Simulation summary

AlGeF7 in Imma was studied in DFT (r2SCAN), where its computed VBM–CBM gap equals 6.9 eV.
LaMgSbO in P4/nmm was studied in hybrid DFT (HSE06), where its computed VBM–CBM gap equals 1.4 eV.
KCuThTeS2 in Cmcm was studied in hybrid DFT (HSE06), where its computed VBM–CBM gap equals 2.1 eV.
Ba2NF in R-3m was studied in hybrid DFT (HSE06), where its computed VBM–CBM gap equals 1.9 eV.
Within hybrid DFT (HSE06), LiRhS2 in R-3m is found to have a computed VBM–CBM gap of 2.0 eV.
Within DD-r2SCANH with spin-orbit coupling, ZrO2 in Pnma is found to have a computed VBM–CBM gap of 6.6 eV. Measurements on ZrO2 (phase not stated) find a band gap of 5.8 eV (gate oxide).
Within hybrid DFT (HSE06), KZnP in P-6m2 is found to have a computed VBM–CBM gap of 1.6 eV.
Within r2SCAN+rVV10, In2O2(C4O4) in C2/m is found to have a computed VBM–CBM gap of 2.1 eV.
Within hybrid DFT (HSE06), AgAlCl4 in Pc is found to have a computed VBM–CBM gap of 5.1 eV.
Within hybrid DFT (HSE06), Zn2P2S6 in C2/m is found to have a computed VBM–CBM gap of 3.2 eV. As measured, it has an optical gap of 3.3 eV (taking the gap as direct, at room temperature, from a Tauc plot of absorption, on a single crystal).
Within hybrid DFT (HSE06), MnWN2 in R3m is found to have a computed VBM–CBM gap of 1.3 eV.
KVBr6 in I-4 was studied in hybrid DFT (HSE06), where its computed VBM–CBM gap equals 1.2 eV.